DFT results

In₂MoWN₆ (R3) / HSE06 / E_onset (α = 10 μm⁻¹) 2.826 eV / reflectance at 589 nm 30.76 % / n at 589 nm 3.490 / absorption index k at 589 nm 0.000 / n at 193 nm 1.948 / absorption index k at 193 nm 1.474
Ba₂ZrTiO₆ (P4/mmm) / mBJ / E_onset (α = 10 μm⁻¹) 3.725 eV / reflectance at 589 nm 15.29 % / n at 589 nm 2.284 / absorption index k at 589 nm 0.000 / n at 193 nm 2.364 / absorption index k at 193 nm 1.127
YInCl₆ (C2/c) / PBEsol0 / E_onset (α = 10 μm⁻¹) 6.125 eV / reflectance at 589 nm 7.518 % / n at 589 nm 1.756 / absorption index k at 589 nm 0.000 / n at 193 nm 2.190 / absorption index k at 193 nm 0.259
CaSn₂Se₃ (P3̄m1) / optB86b-vdW / E_onset (α = 10 μm⁻¹) 1.668 eV / reflectance at 589 nm 45.66 % / n at 589 nm 4.955 / absorption index k at 589 nm 1.004 / n at 193 nm 0.929 / absorption index k at 193 nm 1.720
Sr₃WS₆ (C2/m) / GW (G₀W₀@HSE06) / E_onset (α = 10 μm⁻¹) 1.604 eV / reflectance at 589 nm 43.77 % / n at 589 nm 3.402 / absorption index k at 589 nm 2.196 / n at 193 nm 2.307 / absorption index k at 193 nm 1.309
BaF2 (P63/mmc) / r²SCAN+D3(BJ) / E_onset (α = 10 μm⁻¹) 7.718 eV / reflectance at 589 nm 5.831 % / n at 589 nm 1.637 / absorption index k at 589 nm 0.000 / n at 193 nm 1.818 / absorption index k at 193 nm 0.000; vs lab value: BaF2 (Fm-3m): refractive index = 1.48 (average index)
Sr2Ca2AsBiO (I4mm) / HLE17 / E_onset (α = 10 μm⁻¹) 2.272 eV / reflectance at 589 nm 29.29 % / n at 589 nm 3.339 / absorption index k at 589 nm 0.248 / n at 193 nm 1.058 / absorption index k at 193 nm 1.777
BiSeBr (P2₁/m) / r²SCAN+D3(BJ) / E_onset (α = 10 μm⁻¹) 2.698 eV / reflectance at 589 nm 29.95 % / n at 589 nm 3.414 / absorption index k at 589 nm 0.101 / n at 193 nm 0.547 / absorption index k at 193 nm 1.642
ZnSeO4 (I41/a) / rev-vdW-DF2 / E_onset (α = 10 μm⁻¹) 3.499 eV / reflectance at 589 nm 13.87 % / n at 589 nm 2.187 / absorption index k at 589 nm 0.000 / n at 193 nm 2.123 / absorption index k at 193 nm 0.537
InNbO4 (P2/c), +1.5% uniaxial strain along [010] / HSE06 / E_onset (α = 10 μm⁻¹) 5.210 eV / reflectance at 589 nm 13.47 % / n at 589 nm 2.160 / absorption index k at 589 nm 0.000 / n at 193 nm 2.570 / absorption index k at 193 nm 1.460
ZnTa₂O₆ (P4₂/mnm), +1.5% biaxial strain in the (100) plane, other dimensions held / B3PW91 / E_onset (α = 10 μm⁻¹) 5.089 eV / reflectance at 589 nm 13.88 % / n at 589 nm 2.188 / absorption index k at 589 nm 0.000 / n at 193 nm 2.721 / absorption index k at 193 nm 1.435
Cd₄Hf₃SnO₁₂ (P1̄) / PBEsol / E_onset (α = 10 μm⁻¹) 3.638 eV / reflectance at 589 nm 16.87 % / n at 589 nm 2.394 / absorption index k at 589 nm 0.002 / n at 193 nm 2.364 / absorption index k at 193 nm 1.423
orthorhombic AgAlO₂, +0.5% biaxial strain in the (001) plane / HSE06 / E_onset (α = 10 μm⁻¹) 5.004 eV / reflectance at 589 nm 9.327 % / n at 589 nm 1.879 / absorption index k at 589 nm 0.000 / n at 193 nm 2.098 / absorption index k at 193 nm 0.487
ScAl4N5 (Immm) / HSE06 / E_onset (α = 10 μm⁻¹) 4.655 eV / reflectance at 589 nm 16.05 % / n at 589 nm 2.337 / absorption index k at 589 nm 0.000 / n at 193 nm 2.845 / absorption index k at 193 nm 0.667; vs lab value: Al0.8Sc0.2N (wurtzite, P63mc): refractive index = 2.124 (film, at 1550 nm, in the basal plane, prism coupling)
KCO₂H (Cmcm), -2% biaxial strain in the (100) plane / HSE06 / E_onset (α = 10 μm⁻¹) 7.335 eV / reflectance at 589 nm 3.884 % / n at 589 nm 1.491 / absorption index k at 589 nm 0.000 / n at 193 nm 1.682 / absorption index k at 193 nm 0.002
CdZnSnO4 (P2/m) / r2SCAN / E_onset (α = 10 μm⁻¹) 3.183 eV / reflectance at 589 nm 15.01 % / n at 589 nm 2.263 / absorption index k at 589 nm 0.060 / n at 193 nm 2.215 / absorption index k at 193 nm 0.668
Ra₂LaOsO₆ (Fm3̄m), +3% biaxial strain in the (001) plane / r2SCAN / E_onset (α = 10 μm⁻¹) 3.129 eV / reflectance at 589 nm 17.18 % / n at 589 nm 2.416 / absorption index k at 589 nm 0.002 / n at 193 nm 2.622 / absorption index k at 193 nm 1.244
AlAsSiS (P3m1), -0.5% biaxial strain in the (0001) plane / RS-DDH / E_onset (α = 10 μm⁻¹) 3.286 eV / reflectance at 589 nm 23.93 % / n at 589 nm 2.916 / absorption index k at 589 nm 0.000 / n at 193 nm 2.210 / absorption index k at 193 nm 2.018
HfTa₂WO₁₀ (P4), at 10 GPa / PBE0 / E_onset (α = 10 μm⁻¹) 5.922 eV / reflectance at 589 nm 12.66 % / n at 589 nm 2.105 / absorption index k at 589 nm 0.000 / n at 193 nm 2.788 / absorption index k at 193 nm 0.575
Pb2HgO2Cl2 (C2/m), +2.4% biaxial strain in the (010) plane, other dimensions held / HSE06 / E_onset (α = 10 μm⁻¹) 4.079 eV / reflectance at 589 nm 14.54 % / n at 589 nm 2.232 / absorption index k at 589 nm 0.000 / n at 193 nm 2.199 / absorption index k at 193 nm 1.293
K2NiF4-type Ca₂GeO₄ (I4/mmm), +1.5% biaxial strain in the (100) plane / HSE06 / E_onset (α = 10 μm⁻¹) 6.311 eV / reflectance at 589 nm 8.673 % / n at 589 nm 1.835 / absorption index k at 589 nm 0.000 / n at 193 nm 2.197 / absorption index k at 193 nm 0.174
SiC₂N₄ (Pn3̄m), +2.4% biaxial strain in the (111) plane / DD-PBE0 / E_onset (α = 10 μm⁻¹) 7.656 eV / reflectance at 589 nm 4.461 % / n at 589 nm 1.536 / absorption index k at 589 nm 0.000 / n at 193 nm 1.806 / absorption index k at 193 nm 0.000
LiCa2AgCl6 (R3), at 0.5 GPa / N12 / E_onset (α = 10 μm⁻¹) 5.311 eV / reflectance at 589 nm 8.874 % / n at 589 nm 1.849 / absorption index k at 589 nm 0.000 / n at 193 nm 2.440 / absorption index k at 193 nm 0.547
Cu₂InAlSe₄ (C2) / HSE06 / E_onset (α = 10 μm⁻¹) 2.613 eV / reflectance at 589 nm 24.65 % / n at 589 nm 2.936 / absorption index k at 589 nm 0.305 / n at 193 nm 2.273 / absorption index k at 193 nm 1.408